DFT results

murdochite-type Ni6MnO8 [Fm-3m] by DFT (PBE) (remark: not the ground state) -> lattice constant a 8.394 Å, ρ 6.009 g/cm³, mean nearest-neighbor separation 2.012 Å, shortest Ni–X distance (X in the first shell) 2.099 Å, largest Ni–ligand distance in the first coordination shell 2.107 Å; vs lab value: a = 8.312 Å
BeCd₃Se₂Te₂ [#156] by SevenNet-l3i5+D3(BJ) (machine-learned potential) -> enthalpy of formation -0.40 eV per atom
SrBaPb2S6 [I-42m], at 1 GPa by DFT-LDA -> V/N 26.8 Å3/atom
N₃TiVZr [#156], -1% isotropic strain within the (112̄0) plane by DFT (PBEsol) -> DOS within ~0.2 eV of EF 0.488 states/eV per atom, strain energy 3.570 meV atom⁻¹, average of the two in-plane principal stresses (tension taken as positive) -5.787 GPa
As₂CaCd₂ [#164] by r2SCAN meta-GGA -> V/N 24.2 Å3/atom; vs lab value: volume 23.99 Å³/atom (diffraction)
As₂In₄NP [#111], at p = 2 GPa by optB88-vdW (remark: doubtful) -> DOS within ~0.2 eV of EF 0.065 states/eV per atom
CdS₂Se₂Zn₃ [#156] by DFT-LDA -> direction-averaged hole mass mh (harmonic mean) 0.261 m_0
O₉Sr₃Ti₂Zr [#164] by SevenNet-0 (machine-learned potential) -> V/N 13.1 Å3/atom
HgMg₄O₅ [#71] by DFT (PBE) -> average electron effective mass 0.33 m_0
GeMg₃O₄ [#8] by rev-vdW-DF2 -> V/N 10.9 Å3/atom
Br₂NbS₂, sheet by PET-MAD-S 1.6 (machine-learned potential) -> in-plane ⟨Y2D⟩ 44.50 N/m
C₃Cr₇Sm₂ [#65] by DFT (PBE) -> V/N 12.7 Å3/atom
I₆KNa₂Sb [#83] by PET-MAD-S 1.6 (machine-learned potential) -> lowest Γ-point phonon frequency excluding acoustic modes (imaginary reported as negative) -75.16 1/cm
CdSn2O3 [C2/m], -1.2% uniaxial strain along [010] by r2SCAN meta-GGA -> largest Sn–ligand distance in the first coordination shell 2.217 Å, mean transverse strain ε_trans 0.284 %
AsSb [#36] by DFT-LDA (remark: doubtful) -> DOS within ~0.2 eV of EF 0.107 states/eV per atom
platinum silicide [#216] by SevenNet-l3i5 (machine-learned potential) -> enthalpy of formation -0.43 eV per atom; vs lab value: PtSi (Pnma): formation enthalpy -120 kJ/mol (298.15 K)